Simulation summary

Cs₂YAgCl₆ (Fm3̄m), +2% isotropic strain within the (001) plane; DFT-PBE; computed minimum direct energy gap: 4.063 eV
2H-molybdenum ditelluride, uniaxially strained by +3.6% along [11̄00]; HSE06@PBE; computed minimum direct energy gap: 1.301 eV; vs experimental value: unstrained MoTe2 (P63/mmc): smallest direct gap 1.03 eV (room-temperature photoluminescence)
ZrSnS₄, 2D sheet; DFT-HSE06; computed minimum direct energy gap: 1.856 eV
GaN₅O₁₄ (I4̄), ε_biax = +4.5% in the (001) plane, all other strains zero; HSE06@PBE; computed minimum direct energy gap: 3.716 eV
ScZnAlC2 (P-4m2), at 4 GPa; DFT-PBEsol; computed minimum direct energy gap: 0.479 eV
ordered WSe₀.₂₅S₁.₇₅ (Cm), -1.2% isotropic strain within the (100) plane; GFN1-xTB (tight binding); computed minimum direct energy gap: 1.861 eV
LaScBiAlO₆ (R3); DFT-PBE; computed minimum direct energy gap: 2.625 eV
AlBNSb (P-6m2); rVV10 (remark: doubtful: the gap is so narrow that the bands may be crossed or inverted); computed minimum direct energy gap: 0.089 eV
SnGeSi8 (R3m), +0.75% biaxial strain in the (0001) plane; DFT-PBE (remark: doubtful: the gap is so narrow that the bands may be crossed or inverted); computed minimum direct energy gap: 0.283 eV
Li2CdSnS4 (Pmn21), +3.6% biaxial strain in the (001) plane, other dimensions held; PBE0@PBE; computed minimum direct energy gap: 3.466 eV; vs experimental value: unstrained Li2CdSnS4 (orthorhombic, Pmn21): band gap 3.26 eV
CsSnI₂Br perovskite (P4/mmm), uniaxially strained by -1% along [100]; MS2 (remark: doubtful: the gap is so narrow that the bands may be crossed or inverted); computed minimum direct energy gap: 0.056 eV; vs experimental value: CsSnI2Br (alloy, Pm-3m): band gap 1.41 eV (film, 295 K, diffuse reflectance)
ordered InP₀.₈₇₅As₀.₁₂₅ (R3), uniaxially strained by -3.6% along [0001]; PBE0@PBE (remark: doubtful: the step to a band edge, which was taken from another method's bands, may not hold here); computed minimum direct energy gap: 0.460 eV
tetragonal SiS2 (I-42d), -1.5% uniaxial strain along [100]; DFT-r2SCAN; computed minimum direct energy gap: 3.645 eV
Al₂InN₃ (P3̄m1); DFT (LDA); computed minimum direct energy gap: 2.766 eV
fluorite silicon dioxide; HSE06@PBE; computed minimum direct energy gap: 3.623 eV; vs experimental value: SiO2 (P42/mnm): optical gap 8.75 eV (single crystal, 290 K, optical absorption threshold)
CdZnSeTe (R3m); HSE06@PBE; computed minimum direct energy gap: 1.531 eV